DFT results

Q: What does DFT-LDA give for LaSb2As3 [P-6m2] (+1.5% biaxial strain in the (10-10) plane) (remark: doubtful)?
A: The electronic density of states near the Fermi level (within about 0.2 eV) is 0.344 states/eV per atom.

Task: estimate the DFT (PBE) result for Pb3SnTe4 [P4/mmm, No. 123] ((001) biaxial strain, ε = -2.4%).
Answer: average in-plane stress (σxx + σyy)/2 (tensile > 0) -3.247 GPa

Task: estimate the DFT (PBE) result for TiNiSi2 [Pmn2_1, No. 31].
Answer: lattice constant a 3.807 angstrom, cell length b 5.524 angstrom, c-axis length 4.987 angstrom, calculated density 5.154 g cm⁻³ and average nearest-neighbor distance 2.422 angstrom

Task: estimate the DFT (PBEsol) result for ferrous telluride [Cmcm, No. 63] (remark: not the ground state).
Answer: net spin moment 0.0 μB per atom

Task: estimate the r2SCAN meta-GGA result for LuCr3Fe4O12 [C2/m, No. 12].
Answer: largest on-site spin moment 4.030 μB

Task: estimate the SCAN result for β-trisilicon tetranitride ((11-20) biaxial strain, ε = +1.5%).
Answer: hole conductivity effective mass (directional harmonic mean) 1.002 mₑ

Task: estimate the HSE06 hybrid DFT result for MnH2O2 [P-3m1, No. 164] (with the lattice vectors of MgH2O2).
Answer: largest on-site spin moment 4.226 μB
Experimentally, unstrained MnH2O2 (trigonal, P-3m1) has an ordered moment of 4.9 μB (for Mn, 4.2 K).

Q: What does DFT-LDA give for calomel (mercury monochloride) ((100) biaxial strain, ε = -1%)?
A: The mean atomic volume is 25 Å³ per atom.
In experiments on unstrained HgCl (I4/mmm), the volume is 27.35 Å³/atom (diffraction).

Q: What does SevenNet-l3i5 (machine-learned potential) give for KTa3O8 [Pmmn, No. 59]?
A: The mean atomic volume is 16 Å³ per atom.

Task: estimate the r2SCAN meta-GGA result for Sn3SiO8 [P2/m] (at 20 GPa).
Answer: lattice constant a 4.419 angstrom, cell length b 3.031 angstrom, c-axis length 9.132 angstrom, calculated density 6.955 g cm⁻³, average nearest-neighbor distance 1.901 angstrom and shortest Si–neighbor distance in the first coordination shell 1.692 angstrom

Q: What does WC give for HfZrGe2O8 [C2/m, No. 12]?
A: The conduction-band effective mass is 0.32 mₑ.

Task: estimate the DFT (PBEsol) result for MoRu9 [P-6m2, No. 187] ((0001) biaxial strain, ε = -0.5%).
Answer: electronic density of states near the Fermi level (within about 0.2 eV) 0.839 states/eV per atom, strain energy per atom 1.562 meV atom⁻¹ and average in-plane stress (σxx + σyy)/2 (tensile > 0) -3.578 GPa

Task: estimate the r²SCAN+rVV10 result for SnGeSTe [R3m, No. 160] (under +3.38% shear between [1-100] and [0001]).
Answer: average nearest-neighbor distance 2.761 angstrom, shortest Sn–neighbor distance in the first coordination shell 2.716 angstrom and longest Sn–X distance (X = first-shell neighbor) 2.732 angstrom

Task: estimate the DFT (PBEsol) result for In2HfTaSi2 [P-3m1, No. 164].
Answer: electronic density of states near the Fermi level (within about 0.2 eV) 0.489 states/eV per atom

Task: estimate the DFT-LDA result for SnBr4 [P21/c] (+2.25% shear strain between [010] and [001]) (remark: doubtful).
Answer: hole conductivity effective mass (directional harmonic mean) 1.325 mₑ

Task: estimate the r2SCAN meta-GGA result for Fe3ZnN [Pm-3m, No. 221].
Answer: electronic density of states near the Fermi level (within about 0.2 eV) 0.670 states/eV per atom, spin polarization near the Fermi level -71.93 % and largest on-site spin moment 2.463 μB

Q: What does PET-MAD-S 1.6 (machine-learned potential) give for wurtzite aluminium nitride [P6_3mc, No. 186] (uniaxially strained by +2% along [11-20]) (remark: without LO-TO splitting)?
A: The ω_max(Γ) is 729 cm⁻¹.
In experiments on AlN (F-43m), the highest zone-centre phonon is 646 cm⁻¹ (film, infrared spectroscopic ellipsometry).

Task: estimate the DFT (PBEsol) result for MgGa2GeN4 [Pmm2, No. 25] ((001) biaxial strain, ε = +1%).
Answer: mean atomic volume 12 Å³ per atom

Task: estimate the PET-OMat-S (machine-learned potential) result for RhAgCu4 [Cm].
Answer: arithmetic mean of the Voigt and Reuss shear moduli 38.48 GPa, Young's modulus (Voigt–Reuss–Hill average) 106.0 GPa, Poisson's ratio (Voigt–Reuss–Hill average) 0.378, vL (polycrystal) 4.497 km/s, polycrystalline transverse sound velocity 1.992 km/s and ΘD (elastic) 282.7 K

Q: What does r2SCAN meta-GGA give for indium monobismuthide [R-3m, No. 166]?
A: The electronic density of states near the Fermi level (within about 0.2 eV) is 0.560 states/eV per atom, the ⟨vF⟩ is 11.65 10⁵ m/s and the E − E(F-43m) is 217.3 meV atom⁻¹.

Q: What does r2SCAN meta-GGA give for delta-hafnium(III) nitride?
A: The electronic density of states near the Fermi level (within about 0.2 eV) is 0.296 states/eV per atom, the ⟨vF⟩ is 11.13 10⁵ m/s, the arithmetic mean of the Voigt and Reuss shear moduli is 168.6 GPa, the Young's modulus (Voigt–Reuss–Hill average) is 424.1 GPa, the elastic stiffness coefficient c11 is 633.0 GPa and the elastic stiffness coefficient c12 is 121.8 GPa.
In experiments on it, the shear modulus is 202 GPa (cubic), the Young's modulus is 420 GPa (ceramic, 298 K, 5% porosity), the C11 is 679 GPa (rock salt) and the C12 is 119 GPa (295 K, neutron scattering).

Q: What does DFT (PBEsol) give for AgLi5AlSn [R3m] (-2.4% uniaxial strain along [0001], other dimensions held)?
A: The electronic density of states near the Fermi level (within about 0.2 eV) is 0.321 states/eV per atom, the strain energy per atom is 3.285 meV atom⁻¹ and the uniaxial stress σ (positive in tension) is -2.467 GPa.

Q: What does PET-MAD-S 1.6 (machine-learned potential) give for NaLiB2H8 [Amm2, No. 38]?
A: The mean atomic volume is 9 Å³ per atom.

Task: estimate the PET-OMat-S (machine-learned potential) result for Ge2HfN4 [Pm].
Answer: mean atomic volume 14 Å³ per atom